Computed values

Al4P2AsSb (R3m, rhombohedral)
functional: GGA-PBE
remark: doubtful
static relative permittivity: 12

AlPO4 (P6_3mc, hexagonal), biaxial ε_∥ = -1.2%, (0001) plane
functional: PET-OMAD-S (machine-learned potential)
cell volume per atom: 18 Å^3/atom
measured: unstrained AlPO4 (P3121): volume 12.86 Å³/atom (diffraction)

GeSi3 (P3m1, trigonal), at 1 gigapascals
functional: Tersoff (force field)
cell volume per atom: 20 Å^3/atom

SiC (P3m1)
functional: Tersoff (force field)
cell volume per atom: 10 Å^3/atom
measured: SiC (R3m): volume 10.33 Å³/atom (diffraction)

Pt5NiGe3Si (Amm2, orthorhombic)
functional: MACE-MPA-0 (machine-learned potential)
lowest zone-center optical phonon frequency (negative if imaginary): 40.28 cm^-1

HfTiSiGe (Pm, monoclinic), ε_biax = -3% in the (001) plane, all other strains zero
functional: r²SCAN
density of states within about 0.2 eV of the Fermi energy: 0.307 states/eV per atom
ΔE vs. the undeformed cell: 34.95 meV/atom
mean in-plane normal stress in the tension-positive convention: -12.17 GPa

Mg3PAs (Pmm2, orthorhombic), ε_biax = +3% in the (010) plane, all other strains zero
functional: HSEsol
calculated VBM–CBM gap: 1.8 eV

InCu2 (P6/mmm, hexagonal), lattice parameters set to LaCu2 values
functional: r²SCAN
density of states within about 0.2 eV of the Fermi energy: 0.392 states/eV per atom
mean magnitude of the group velocity on the Fermi surface: 9.960 10⁵ m/s

Ga8As7P (P3m1), -2.4% biaxial strain in the (0001) plane
functional: r²SCAN
cell volume per atom: 22 Å^3/atom

NbMoRuAu (F-43m, cubic), at 2 gigapascals
functional: GGA-PBE
calculated VBM–CBM gap: 0.0 eV

LaCu (Pnma)
functional: PET-OMat-S (machine-learned potential)
remark: doubtful: it relaxed to a cell whose proportions differ from the given one's by over 8%
E_f: -0.2 eV atom⁻¹

CdCaO2 (P-4m2)
functional: PET-OMat-S (machine-learned potential)
B_0: 82 GPa

LiAgClBr (P4/mmm, tetragonal)
functional: GGA-PBE
cell volume per atom: 22 Å^3/atom

Fe2CoPt (P4mm, tetragonal)
functional: MACE-MPA-0 (machine-learned potential)
remark: without LO-TO splitting
top zone-centre optical mode: 253 cm^-1

Mn2FePd (P4/mmm, tetragonal)
functional: GGA-PBE
remark: doubtful: it includes the strain energy of another functional's geometry
E_f: 0.0 eV atom⁻¹

NiO (Fm-3m, cubic)
functional: GGA-PBE
remark: not the ground state
net spin moment: 0.9 μB per atom